| compound | space group | observed | method | result |
|---|---|---|---|---|
| SrCuIn | C2/m | - | r²SCAN | elastic constant (C44) 24.9 GPa; elastic constant (C55) 12.1 GPa; elastic constant (C66) 30.9 GPa; elastic constant (C15) 8.6 GPa; elastic constant (C25) 10.4 GPa; elastic constant (C35) -8.6 GPa |
| In₁₄Sn₅S₂₆ | Cm, no. 8 | - | r²SCAN | electrons per atom (filled shells, S 3p) 4.6; band centre from the valence band top (filled shells, S 3p) -2.83 eV |
| Ba₂MgPt₂Sn₃ | Cm, no. 8 | - | r²SCAN | formation energy -0.81 eV/atom |
| monoclinic 1T'-tungsten ditelluride | - | WTe2 (1T', 6-layer polytype): band gap 0.06 eV (quantum spin Hall monolayer on bilayer graphene/6H-SiC, scanning tunneling spectroscopy) | HSE | computed band gap with spin-orbit coupling 0.00 eV |
| melilite Sr₂CoGe₂O₇ | - | ordered moment 2.81 μB (for Co, 2.5 K, neutron powder diffraction) | HSE | sizes of the largest moments within atomic spheres (Co) 2.51 μB |
| Y₈As₃PSe₃ | R3̄m, no. 166 | - | r2SCAN+rVV10 | field gradient Vzz (Se) 1.60 ×10²¹ V/m²; field gradient's asymmetry (Se) 0.25 |
| CoNi₁₅Al₄ | P4/mmm, no. 123 | - | r²SCAN | nearest neighbours (Co–Ni) 2.46 Å; nearest neighbours (Ni–Ni) 2.46 Å; nearest neighbours (Ni–Al) 2.48 Å |
| HfTaNb₂C₄ | P2/m, no. 10 | - | r²SCAN | unscreened plasma energy of free electrons 5.97 eV; least unscreened plasma energy over polarisations 5.69 eV; lowest plasmon 22.68 eV; plasmonic quality −ε1/ε2 at 633 nm 0.30; sunlight absorbed by an opaque piece 41 %; daylight through a 10 nm film 48 % |
| Li2CePN | I4/mcm | - | r²SCAN | electrons per atom (filled shells, N 2p) 4.0; band centre from the valence band top (filled shells, N 2p) -1.87 eV |
| Ti₂Rh₉Ir | P4/mmm, no. 123 | - | r²SCAN | nearest neighbours (Ti–Rh) 2.66 Å; nearest neighbours (Rh–Ir) 2.69 Å; nearest neighbours (Rh–Rh) 2.69 Å |
| BaLaBiNiO₆ | P1, no. 1 | - | r2SCAN+U | energy above hull 33 meV/atom; density 7.67 g/cm³; formation energy with spin-orbit coupling -2.202 eV/atom |
| Ca₃AgAl₃Ge₂ | P6̄2m, no. 189 | - | r²SCAN | mean Bader basin volume (Ca) 13.8 Å³; mean Bader basin volume (Ag) 30.1 Å³; mean Bader basin volume (Al) 16.5 Å³; mean Bader basin volume (Ge) 34.0 Å³ |
| C₂₁H₁₄BrNO | P1̄, no. 2 | - | r2SCAN+rVV10 | electron density of states mass 6.7 m_e; effective density of conduction states at 300 K 4.3e+20 per cm³; distance to the next conduction band 0.18 eV; hole mass 24 m_e; hole density of states mass 12 m_e; effective density of valence states at 300 K 1.1e+21 per cm³ |
| Mg₈Au | I4/mmm, no. 139 | - | r²SCAN | states at the Fermi level 0.36 per eV per atom |
| Ni₂ZrSi | Cmcm, no. 63 | - | r²SCAN | permittivity at 633 nm (ε1) -0.34; permittivity at 633 nm (ε2) 24 |
| CrTiSe3 | P21/m | - | r²SCAN | states at the Fermi level 0.20 per eV per atom |